DFT results

[HSE06] tetragonal Sr2MnTeO6 [I4/m] (remark: not the ground state; doubtful): orientationally averaged effective hole mass (harmonic average) = 0.780 mₑ
[r2SCAN+D3(BJ)] monoclinic CdIn2Te2Se2 [C2]: electron effective mass = 0.14 mₑ
[PBE0-1/3] trigonal K2Rb2SeSO6 [P3m1] (remark: doubtful: it includes the strain energy of another functional's geometry): mixing energy relative to K4SeSO6 and Rb4SeSO6 in the P3m1 structure = -3.482 meV atom⁻¹
[LDA] tetragonal Sr2CuZnO4 [P4/mmm]: DOS near EF (about ±0.2 eV) = 0.086 states/eV per atom
[r2SCAN] orthorhombic Y2InSn [Amm2]: ρ(300 K) = 36 μΩ-cm
[evGW0@r2SCAN] orthorhombic Na4CuI5 [Immm]: calculated direct gap Eg,dir = 3.556 eV
[optB86b-vdW+U] GdSnN [P4/nmm], at 2 GPa: net magnetic moment μ = 2.2 μB/atom
[r2SCAN] CsBaCl3 [P4/mbm]: calculated direct gap Eg,dir = 5.585 eV
[r2SCAN] tetragonal WRu3Al2 [P4/mmm]: DOS near EF (about ±0.2 eV) = 0.494 states/eV per atom
[HSE06] hexagonal tin arsenide (SnAs) [P6_3/mmc], lattice fixed to that of AlAs: calculated band gap = 0.0 eV
[N12] tetragonal CuHg2AlSe4 [I-42m]: average volume per atom = 25 Å³/atom
[WC] tetragonal zinc diarsenide (ZnAs2) [I4_122] (remark: doubtful: it includes the strain energy of another functional's geometry): ΔHf = -0.1 eV per atom [observed: ZnAs2 (P21/c): formation enthalpy -41.8 kJ/mol (single crystal, 298.15 K)]
[rigid-ion Morse (force field)] Sr3Ca3GeO8 [C2/m]: K0 = 91 GPa
[MACE-MPA-0 (machine-learned potential)] monoclinic Mg2CdHgTe4 [Pm]: transverse sound velocity vt of the polycrystalline aggregate = 1.352 km/s, Debye temperature from elastic constants = 135.2 K
[r2SCAN] rhombohedral YZrSb2 [R-3m]: softest optical mode frequency at q = 0 (negative if unstable) = 123.3 1/cm
[LDA] Pb2Sn2S3Se [R-3m], -4.5% uniaxial strain along [0001]: average volume per atom = 24 Å³/atom
[EAM (force field)] tetragonal AlZr3Ti2 [P4/mmm] (remark: without LO-TO splitting): highest-frequency Γ mode without LO–TO splitting = 247 1/cm
[PBEsol] tetragonal Ca2MgNAs [P4/mmm]: elastic constant C44 = 63.79 GPa, isotropic Poisson ratio (VRH) = 0.174, polycrystalline longitudinal sound velocity = 6.682 km/s, transverse sound velocity vt of the polycrystalline aggregate = 4.198 km/s, Debye temperature from elastic constants = 517.4 K
[PBEsol] layered LiMoO2 [R-3m]: DOS near EF (about ±0.2 eV) = 0.241 states/eV per atom, Fermi-surface average of vF = 6.602 10⁵ m/s
[r2SCAN] hexagonal gallium phosphide: average volume per atom = 20 Å³/atom [observed: GaP (F-43m): volume 20.24 Å³/atom (diffraction)]
[r2SCAN] cubic NbCd3 [Pm-3m]: elastic constant C44 = 67.74 GPa, isotropic Poisson ratio (VRH) = 0.287, polycrystalline longitudinal sound velocity = 4.397 km/s, transverse sound velocity vt of the polycrystalline aggregate = 2.405 km/s, Debye temperature from elastic constants = 296.4 K
[PBEsol] tetragonal BeAg2Br4 [I-42m]: elastic constant C33 = 28.37 GPa, elastic constant C44 = 7.95 GPa, frequency of the highest optical mode at Γ in the computed cell = 483.1 1/cm, isotropic Poisson ratio (VRH) = 0.373, polycrystalline longitudinal sound velocity = 2.291 km/s, transverse sound velocity vt of the polycrystalline aggregate = 1.031 km/s
[GW (G0W0@r2SCAN)] monoclinic ordered Na0.4K0.6Br [C2/m]: calculated band gap = 6.9 eV
[PBEsol] tetragonal FeAlGe [P4/nmm]: DOS near EF (about ±0.2 eV) = 0.642 states/eV per atom, Hill shear modulus = 78.16 GPa, modulus of elasticity (Hill average) = 198.3 GPa, elastic constant C11 = 255.1 GPa, elastic constant C12 = 53.45 GPa, elastic constant C13 = 97.58 GPa
[RPA@r2SCAN] rhombohedral silver thiogallate (AgGaS2) [R-3m]: ΔHf = -0.6 eV per atom [observed: AgGaS2 (I-42d): formation enthalpy -302.8 kJ/mol (298 K, EMF)]
[MACE-MPA-0 (machine-learned potential)] tetragonal ScZr3Al2 [P-4m2] (remark: without LO-TO splitting): highest-frequency Γ mode without LO–TO splitting = 205 1/cm
[HSE06] trigonal Ga6N2P3As [P3m1], biaxial ε∥ = +2%, (0001) plane: average volume per atom = 18 Å³/atom
[LAK] HgTe [F-43m]: average volume per atom = 38 Å³/atom [observed: volume 34.01 Å³/atom (diffraction)]
[PBEsol] tetragonal LaNiPdAs2 [I-4m2], biaxial ε∥ = +0.5%, (110) plane: calculated band gap = 0.0 eV
[SevenNet-l3i5 (machine-learned potential)] monoclinic Y4ZrNbZn6 [C2/m]: average volume per atom = 21 Å³/atom
[r2SCAN+rVV10] monoclinic CoC2N2SeS [Cm]: electron effective mass = 2.40 mₑ
[PBEsol] monoclinic silver bismuthate (AgBiO3) [C2/m]: average volume per atom = 15 Å³/atom [observed: AgBiO3 (R-3): volume 14.81 Å³/atom (diffraction)]